Simulation summary

Mo5As4 (110) surface (I4/m), 6.8 Å thick
functional: DFT (PBEsol)
DOS near E_F (about ±0.2 eV): 0.887 states/eV per atom

GeSi2N4 (Imma), carbon dopant on a nitrogen site (C_N) (next to 1 Ge and 3 Si), substituted fraction x = 1/16
functional: revPBE+D3(BJ)
remark: doubtful
total spin magnetic moment of the cell: 0.458 μ_B
largest on-site spin moment: 0.157 μ_B

Ni3Fe (100) surface (I4/mmm), 5.3 Å thick
functional: DFT (PBE)
γ_surf: 2.31 J m⁻²

berndtite (SnS2) (P-3m1), nanosheet, 5 monolayers
functional: PBE+D3(BJ)
electron affinity (EA): 5.21 eV
observed: SnS2 (P-3m1): electron affinity = 4.16 eV (single crystal, 300 K, slight surface contamination, possible band bending, XPS and IPES)

TiRuO4 (Cmmm)
functional: rVV10
DOS near E_F (about ±0.4 eV): 0.527 states/eV per atom
near-E_F spin polarization: -40.05 %
largest on-site spin moment: 1.032 μ_B

Sb4S3Se3 (Pmc2_1), tellurium dopant on a selenium site (Te_Se) (5-fold site), substituted fraction x = 1/12
functional: HSE06 hybrid DFT
calculated largest energy gap near the Fermi level: 1.248 eV
calculated E_LUMO − E_HOMO: 1.248 eV
observed: Sb4S3Se3 (alloy, Pnma): band gap = 1.33 eV (nanostructure, optical absorption)

In12P6As3Bi2Sb (P1)
functional: DFT (PBEsol)
ΔH_mix relative to In4P2AsSb (Cm) and In4P2AsBi (Cm): 0.319 meV per atom

BiSbSeTe2 (C2/m)
functional: PET-MAD-S 1.6+D3(BJ) (machine-learned potential)
remark: without LO-TO splitting
highest Γ-point phonon frequency: 174 cm⁻¹

cinnabar-type CdTe, phosphorus dopant on a tellurium site (P_Te), substituted fraction x = 1/12
functional: DFT (PBEsol)
lattice parameter a: 4.501 angstrom
c lattice constant: 10.04 angstrom
mean distance between the dopant and its 4 nearest neighbours: 2.506 angstrom
relative change in mean atomic volume: -2.839 %

IrBi2 (010) surface (P2_1/c), 3.4 Å thick
functional: r2SCAN+SOC
calculated bandgap energy: 0.00 eV
observed: bulk IrBi2 (monoclinic, P21/c): band gap = 0 eV (a metal, no gap)

ThHg2 (P6_3/mmc)
functional: r2SCAN meta-GGA
DOS near E_F (about ±0.4 eV): 0.424 states/eV per atom

Ta2NbN3 (R32), neutral vacancy on the tantalum sublattice (V_Ta), 24-atom supercell, referenced to the pure elements
functional: MACE-MPA-0 (machine-learned potential)
formation enthalpy: 2.21 eV

Hf2Ti3N5 (R-3m)
functional: optB86b-vdW
DOS near E_F (about ±0.4 eV): 0.395 states/eV per atom

SnSiO4 (Cmmm), boron dopant on a silicon site (B_Si), substituted fraction x = 1/4
functional: vdW-DF-cx
remark: doubtful: it includes the strain energy of another functional's geometry
substitutional energy: 3.98 eV

ZrTi2N2O (110) surface (I4mm), 8.7 Å thick
functional: DFT (PBEsol)
average nearest-neighbour interatomic distance: 2.086 angstrom
distance between the top and bottom atomic planes of the slab: 6.822 angstrom
shortest interatomic distance: 2.004 angstrom

InGaSb2 (Cm), under +2% of biaxial strain in the (11-20) plane ({110} on the underlying cubic axes)
functional: r2SCAN meta-GGA
DOS near E_F (about ±0.4 eV): 0.029 states/eV per atom